Task: estimate the MACE-MPA-0 (machine-learned potential) result for Cu2NiPt (space group I4/mmm).
Answer: mean atomic volume 12.7 A^3/atom

Q: What does r²SCAN give for C4Si3Ti (space group P-4m2)?
A: The mean atomic volume is 11.1 A^3/atom.

Q: What does GGA-PBE give for GeSiSn2 (space group P-4m2)?
A: The mean atomic volume is 28.8 A^3/atom.

Q: What does GGA-PBE give for sphalerite (SZn) (under an applied pressure of 2.5 GPa)?
A: The mean atomic volume is 19.5 A^3/atom.
Experimentally, SZn (F-43m) at ambient pressure has a volume of 20.51 Å³/atom (diffraction).

Task: estimate the GGA-PBEsol result for AlCOW (space group P3m1).
Answer: mean atomic volume 11.5 A^3/atom

Task: estimate the rigid-ion Morse (force field) result for GeSiO4 (space group I-4) (remark: doubtful).
Answer: mean atomic volume 18.9 A^3/atom

Q: What does GGA-PBE give for zinc-blende OZn (+1.2% equibiaxial strain in (001))?
A: The mean atomic volume is 12.4 A^3/atom.
Measurements on unstrained OZn (P63mc) find a volume of 11.90 Å³/atom (298 K, diffraction).

Task: estimate the GGA-PBEsol result for CaSb2Zn2 (space group P-3m1) (under an applied pressure of 1.5 GPa).
Answer: mean atomic volume 24.0 A^3/atom
In experiments on CaSb2Zn2 (P-3m1) at ambient pressure, the volume is 25.50 Å³/atom (diffraction).

Q: What does DFT-LDA give for defect chalcopyrite Ga2HgS4 (space group I-4)?
A: The mean atomic volume is 21.4 A^3/atom.
In the lab, Ga2HgS4 (I-4) shows a volume of 22.21 Å³/atom (diffraction).

Task: estimate the GGA-PBE result for TiTaAl2 (space group I4/mmm).
Answer: mean atomic volume 16.4 A^3/atom

Q: What does GGA-PBEsol give for AlInO3 (space group R3m) (-2.4% equibiaxial strain in (0001))?
A: The mean atomic volume is 10.6 A^3/atom.

Q: What does GGA-PBEsol give for sulvanite Cu3NbS4 (space group P-43m)?
A: The mean atomic volume is 20.0 A^3/atom.
Experimentally, it has a volume of 20.80 Å³/atom (294 K, diffraction).

Task: estimate the Stillinger-Weber (force field) result for wurtzite GaN (space group P63mc) (-1.6% biaxial strain in the (11-20) plane).
Answer: mean atomic volume 11.3 A^3/atom
As measured, unstrained GaN (P63mc) has a volume of 11.52 Å³/atom (diffraction).

Task: estimate the PBEsol+D3 result for InAl2P2As (space group I-4m2) (-1.5% biaxial strain in the (001) plane).
Answer: mean atomic volume 22.5 A^3/atom

Task: estimate the r²SCAN result for AlCuNbRh (space group P4mm).
Answer: mean atomic volume 14.2 A^3/atom

Q: What does SevenNet-l3i5 (machine-learned potential) give for α-BeO4S (+2% equibiaxial strain in (001))?
A: The mean atomic volume is 12.8 A^3/atom.
When unstrained BeO4S (I-4) is measured, the volume is 11.59 Å³/atom (diffraction).